{"compound": "RhPb", "space_group": "P63/mmc", "method": "r²SCAN", "lowest zone-center optical phonon frequency (negative if imaginary) [cm^-1]": 104.8}
{"compound": "TiCoIrAl", "space_group": "P4mm", "method": "LDA", "net spin moment [μB per atom]": 0.03}
{"compound": "NaYBi6", "space_group": "P4/mmm", "system": "6 GPa", "method": "PET-OMAD-S (machine-learned potential)", "atomic volume [Å3/atom]": 26.5}
{"compound": "Si3N2O3", "space_group": "Cmc21", "method": "PBE+D3", "remark": "doubtful", "direction-averaged hole mass m_h (harmonic mean) [m_e]": 1.579}
{"compound": "YSc2Ga2N5", "space_group": "Imm2", "system": "uniaxially strained by -0.8% along [001]", "method": "LDA", "atomic volume [Å3/atom]": 10.9}
{"compound": "MnO2", "space_group": "P42nm", "measured": "MnO2 (P42/mnm): volume 9.30 Å³/atom (diffraction)", "method": "PBE", "atomic volume [Å3/atom]": 9.4}
{"compound": "6H-SiC", "space_group": "P63mc", "system": "initialized in form 2 of P63mc", "method": "LDA", "remark": "doubtful: it includes the strain energy of another functional's geometry", "energy relative to zinc blende [meV atom⁻¹]": -1.01}
{"compound": "Cs2InCuO2", "space_group": "C2/m", "method": "PBEsol", "average nearest-neighbor distance at the 2-coordinate In site [Å]": 2.326}
{"compound": "ordered ZnSe0.5S0.5", "space_group": "P3m1", "system": "uniaxially strained by -1% along [11-20]", "method": "PBEsol", "strain energy per atom [meV atom⁻¹]": 0.558, "uniaxial stress (+ tensile, − compressive) [GPa]": -0.865}
{"compound": "HfSnS2Se2", "space_group": "Pm", "system": "uniaxially strained by +2% along [001]", "method": "HSEsol", "theoretical E_g [eV]": 0.00}
{"compound": "CsKSnCl6", "space_group": "F-43m", "system": "uniaxially strained by -2.4% along [001], zero transverse strain", "method": "PBE", "strain energy per atom [meV atom⁻¹]": 0.887, "uniaxial stress (+ tensile, − compressive) [GPa]": -0.375}
{"compound": "Ni3Ag3Sn2", "space_group": "P4mm", "system": "4 GPa", "method": "PBEsol", "atomic volume [Å3/atom]": 14.8}
{"compound": "Ga4TeSe2S", "space_group": "P3m1", "system": "P3m1 atomic arrangement with 12% mixed pairs", "method": "PBE+D3(BJ)", "effective mass of electrons [m_e]": 0.12}
{"compound": "Cs3Bi", "space_group": "Fm-3m", "system": "2 GPa", "method": "LDA", "atomic volume [Å3/atom]": 40.0}
{"compound": "Mn2CoNi", "space_group": "Pmmm", "system": "under biaxial strain of +1% in the (001) plane", "method": "LDA", "mean density of states in a window of roughly ±0.4 eV centred on E_F [states/eV per atom]": 1.347, "largest local spin magnetic moment μ_spin [μB]": 2.013}
{"compound": "Tl-2201 (Tl2Ba2CuO6)", "space_group": "I4/mmm", "measured": "Tl2Ba2CuO6 (Cmce): volume 15.87 Å³/atom (diffraction)", "method": "r²SCAN", "atomic volume [Å3/atom]": 16.0}